Simulation summary

DFT (PBEsol) run on CaMg4Pd (space group Cmcm) finished: average volume per atom = 22.4 Å³/atom
DFT (r2SCAN) run on NaNbTeS (space group P63mc) finished: average volume per atom = 21.4 Å³/atom
DFT (r2SCAN) run on Cu2ZnBr4 (space group P-42m) finished: average volume per atom = 25.2 Å³/atom
DFT (r2SCAN) run on α-BaCu2Se2 finished: average volume per atom = 21.7 Å³/atom; vs measured: volume 21.75 Å³/atom (diffraction)
DFT (r2SCAN) run on YTcRhB2 (space group Fdd2) finished: average volume per atom = 14.5 Å³/atom
r2SCAN+U run on AlUO3 (space group Pm-3m) finished: average volume per atom = 10.7 Å³/atom
hybrid DFT (HSE06) run on MgZnO2 (space group P4/mmm) finished: average volume per atom = 9.5 Å³/atom
DFT (r2SCAN) run on SrNiInSn3 (space group Cmcm) finished: average volume per atom = 24.3 Å³/atom
DFT (r2SCAN) run on YCuS2 (space group Pnma) finished: average volume per atom = 20.7 Å³/atom; vs measured: volume 21.06 Å³/atom (diffraction)
DFT (r2SCAN) run on SmHfN2Cl (space group P3m1) finished: average volume per atom = 18.0 Å³/atom
DFT (r2SCAN) run on CdSnTeO6 (space group P312) finished: average volume per atom = 12.9 Å³/atom
DFT (r2SCAN) run on CaOsAsF (space group P4/nmm) finished: average volume per atom = 16.6 Å³/atom
hybrid DFT (HSE06) run on Li3Sc(BO3)2 (space group P1) finished: average volume per atom = 9.4 Å³/atom; vs measured: Li3Sc(BO3)2 (P21/c): volume 9.69 Å³/atom (293 K, diffraction)
DFT (r2SCAN) run on RbZnVO4 (space group P21/c) finished: average volume per atom = 16.9 Å³/atom
DFT (r2SCAN) run on NaPdTe (space group P4/nmm) finished: average volume per atom = 23.2 Å³/atom
DFT (r2SCAN) run on RhSn2 (space group Fm-3m) finished: average volume per atom = 21.3 Å³/atom; vs measured: RhSn2 (I4/mcm): volume 19.37 Å³/atom (diffraction)